DFT results

According to MVS, tetragonal Ti4N5 in I4/m, #87 has a power reflection coefficient at 589 nm of 38.60 %, a refractive index at 589 nm of 3.635, an Im(ñ) at 589 nm of 1.482, a refractive index at 193 nm of 2.167 and an Im(ñ) at 193 nm of 1.921.
According to DFT-PBEsol, In4SnS4 in Pa-3 (on the lattice of In4SnSe4) has a calculated lowest direct bandgap of 1.095 eV.
According to r²SCAN+D3(BJ), triclinic C6H2B2Cl2Te4 in P-1, #2 (at a pressure of 2 GPa) has a mean atomic volume of 18 Å³ per atom.
At the hybrid DFT (HSE06) level, tetragonal Ru7Ir in P4/mmm, #123 shows a DOS within ~0.2 eV of E_F of 0.701 states/eV per atom, a near-E_F spin polarization of -7.55 % and a maximum local spin moment of 1.078 μ_B.
According to LAK, monoclinic BiSeI in P21/m, #11 (biaxially strained by +1% in the (100) plane, cell otherwise fixed) has an electron band mass of 0.28 mₑ.
According to hybrid DFT (HSE06), monoclinic Co6AgCu in C2/m, #12 (remark: doubtful: the cell isn't fully relaxed) has a formation energy per atom of 0.0 eV atom⁻¹.
At the DFT (r2SCAN) level, tetragonal SnHg4S2Te3 in I4mm, #107 shows a mean atomic volume of 27 Å³ per atom.
At the SOGGA level, orthorhombic MgCdTe2 in Amm2, #38 (+3% axial strain along [010] at fixed cross-section) shows a strong optical absorption onset E_onset at 10 μm⁻¹ of 2.453 eV, a power reflection coefficient at 589 nm of 27.24 %, a refractive index at 589 nm of 3.170, an Im(ñ) at 589 nm of 0.196, a refractive index at 193 nm of 1.122 and an Im(ñ) at 193 nm of 2.409.
At the mBJ level, LaCrO3 in R-3c (+3% biaxial strain in the (10-10) plane) shows a calculated band gap E_g of 3.1 eV. Experimentally, unstrained LaCrO3 (Pnma) has a band gap of 3.21 eV (powder).
At the PET-OMAD-S (machine-learned potential) level, cubic Zr6AuSn in Pm-3, #200 shows a formation energy per atom of -0.4 eV atom⁻¹.
At the MS-PBEl level, tetragonal HfPd in P4/nmm, #129 shows a formation energy per atom of -0.7 eV atom⁻¹. In experiments on HfPd (Cmcm), the formation enthalpy is -134.8 kJ/mol, or -0.6986 eV/atom (high-temperature mixing calorimetry at 1400 K).
According to DFT (LDA), K2PdO2 in Cmc21 has a calculated band gap E_g of 1.3 eV.